First-principles data

At the PBE level, IrCr$_3$ (Pm-3n) shows a spin moment of Cr of 1.04 μB.
At the HSE06 level, L12 CrPt3 (Pm-3m) shows a spin moment of Cr of 3.33 μB and a spin moment of Pt of 0.19 μB. In the lab, it shows an ordered moment of 2.88 μB (for Cr, polarized neutron diffraction) and an ordered moment of 0.27 μB (Cu3Au type, for Pt, ordered state).
At the PBEsol level, rhombohedral chromium tribromide shows a spin moment of Cr of 2.74 μB. When it is measured, the ordered moment is 2.74 μB (rhombohedral layered, for Cr, 6 K, neutron powder diffraction).
At the PBEsol level, chromium(II) chloride (CrCl$_2$) (Pnnm) shows a spin moment of Cr of 3.23 μB. As measured, it has an ordered moment of 3.86 μB (distorted rutile, for Cr).
At the SCAN level, dichromium nitride (Cr$_2$N) (P-31m) shows a spin moment of Cr of 1.91 μB.
At the r²SCAN+D3 level, chromium diantimonide (CrSb$_2$) (Pnnm) (remark: D3 may have made this false) shows a spin moment of Cr of 3.01 μB. When it is measured, the ordered moment is 1.9 μB (orthorhombic marcasite, for Cr, neutron diffraction).
At the r²SCAN+rVV10 level, barium chromate(V) (Ba$_3$Cr$_2$O$_8$) (R-3m) shows a spin moment of Cr of 0.74 μB.
According to LAK, 1T-chromium ditelluride has a spin moment of Cr of 3.18 μB.
At the rVV10 level, ZnCr2Se4 (Fd-3m) shows a spin moment of Cr of 2.80 μB. Measurements on it find an ordered moment of 3.04 μB (for Cr, 1.5 K, powder neutron diffraction).
At the PBEsol level, HgCr2S4 (Fd-3m) shows a spin moment of Cr of 2.64 μB. Measurements on HgCr2S4 (Fd-3m) find an ordered moment of 2.71 μB (for Cr, 4.2 K).
At the r²SCAN+rVV10 level, CrNaSi$_2$O$_6$ (C2/c) shows a spin moment of Cr of 2.39 μB. In experiments on CrNaSi2O6 (C2/c), the ordered moment is 2.3 μB (for Cr).
According to SCAN, chromium germanium carbide MAX phase has a spin moment of Cr of 1.96 μB.
According to PBE, rock-salt chromium nitride (Fm-3m) has a spin moment of Cr of 2.06 μB. In experiments on it, the ordered moment is 2.4 μB (for Cr, in the orthorhombic phase below the Néel point, by neutron diffraction).
At the RPBE level, Cr$_{23}$C$_6$ (Fm-3m) shows a spin moment of Cr of 0.00 μB.
At the r2SCAN level, tongbaite (chrome carbide) shows a spin moment of Cr of 1.64 μB and a spin moment of C of 0.08 μB.
At the r²SCANh level, Cr$_2$Sr$_3$O$_8$ (R-3m) shows a spin moment of Cr of 0.76 μB.